Calculated properties

With MS-PBEl, we obtain for Sn2PbCd2S5 in C2/m, no. 12 an electron effective mass of 0.28 electron masses. Calculations on a (100) slab of Cu2SiS3 in Cmc21, no. 36 (10.8 Å thin film) with mBEEF (remark: doubtful: it includes the strain energy of another functional's geometry) yield a surface energy of 0.14 J/m². Calculations on a (110) slab of Au2CuSn3 in Cmcm, no. 63 (8.3 Å thin film) with DFT-PBEsol yield a density of states within about 0.2 eV of the Fermi level of 0.441 states/eV per atom. Calculations on a (11-20) slab of RbGeSbBr6 in P312, no. 149 (7.2 Å thin film) with DFT-HSE06 (remark: doubtful: it includes the strain energy of another functional's geometry) yield a surface energy of 0.05 J/m². Measurements on Tl2O (R-3m) find a volume of 22.51 Å³/atom (diffraction). Calculations on thallium(I) oxide in R-3m, no. 166 with rev-vdW-DF2 yield a volume of 23.3 Å³ per atom. Calculations on the (010) surface of IrF4 in Fdd2 (11.9 Å film) with DFT-r2SCAN yield a largest spin moment on one atom of 1.422 μB. With PET-OMat-S (machine-learned potential), we obtain for the point defect Sc_Ta in TaV2 Laves phase in Fd-3m, no. 227 (on 1 of 8 sublattice sites) a substitution energy of 1.53 eV. Calculations on a (010) slab of CaH2PbO2Br2 in Cm, no. 8 (7.8 Å thin film) with DFT-r2SCAN yield a distance between the film's outermost nuclei of 8.772 Å and a shortest distance between two atoms of 0.958 Å. With HSE03, we obtain for a neutral Bi interstitial in La4BiAsSe2 in P2/m (32-atom cell) a density of states within about 0.4 eV of the Fermi level of 0.376 states/eV per atom. Calculations on P substituting for Sn (next to 2 Ge and 2 Si) in Sn2GeSi9 in P1 (1 in 4) with DFT-HSE06 (remark: doubtful) yield a substitution energy of 0.15 eV. Calculations on Sr3Ti2RhO9 in P-3m1, no. 164 with DFT-HSE06 yield a largest spin moment on one atom of 0.683 μB. Calculations on the (101) surface of CuAl5 in P4/mmm (10.9 Å film) with DFT-r2SCAN yield a mean distance to the nearest neighbour of 2.658 Å, a distance between the film's outermost nuclei of 10.01 Å and a shortest distance between two atoms of 2.504 Å. Calculations on the neutral point defect Mg_Au in Mg2AuGaSe4 in I-42m, no. 121 (32-atom simulation cell, with respect to the elemental phases) with PBEsol+D3 yield a formation energy of -1.60 eV. With optB88-vdW, we obtain for LuCuSi in P63/mmc, no. 194 (remark: doubtful: it includes the strain energy of another functional's geometry) a formation energy of -0.59 eV per atom. Calculations on a neutral Sc vacancy (site 2 of 2) in ScInGaN3 in C2 (48-atom cell) with rVV10 yield a theoretical widest gap near the Fermi level of 1.977 eV and a theoretical gap between filled and empty levels of 0.000 eV. With DD-RSH-CAM, we obtain for M-type lutetium tantalate a theoretical widest gap near the Fermi level of 7.079 eV and a theoretical gap between filled and empty levels of 7.079 eV. Calculations on the point defect Sr_Y (8-fold site) in Y3TaO7 in Cmcm, no. 63 (on 1 of 12 sublattice sites) with DFT-r2SCAN yield a lattice constant a of 7.442 Å, a lattice constant b of 10.52 Å, a lattice constant c of 7.498 Å, a mean distance from the doped site to its 8 nearest neighbours of 2.603 Å and a change in volume per atom of 1.251 %. With DFT-r2SCAN, we obtain for D022 titanium trialuminide a density of states within about 0.4 eV of the Fermi level of 0.416 states/eV per atom. Calculations on the (010) surface of FeAsSe in P21/c (11.6 Å film) with HLE16 yield an electron affinity of 5.71 eV. With TM, we obtain for the point defect Ir_Pt in NbPtSi in Pnma, no. 62 (on 1 of 8 sublattice sites) (remark: doubtful: it includes the strain energy of another functional's geometry) a substitution energy of -0.21 eV. With DFT-HSE06, we obtain for the point defect Pb_Ga in CaRh3Ga2 in P6/mmm, no. 191 (on 1 of 12 sublattice sites) a substitution energy of 1.46 eV. With DFT-PBEsol, we obtain for a (110) slab of Ni2AgAl3 in P4/mmm, no. 123 (6.1 Å thin film) a density of states within about 0.2 eV of the Fermi level of 0.371 states/eV per atom. Calculations on the (001) surface of Rh8Co in I4/mmm (5.6 Å film) with DFT-HSE06 (remark: not the ground state; doubtful: the run may have ended in a false, metastable or unconverged electronic or spin state) yield a work function of 4.79 eV. With DFT-r2SCAN, we obtain for SrNi4SbAs2 in P4/mmm, no. 123 a density of states within about 0.4 eV of the Fermi level of 0.734 states/eV per atom.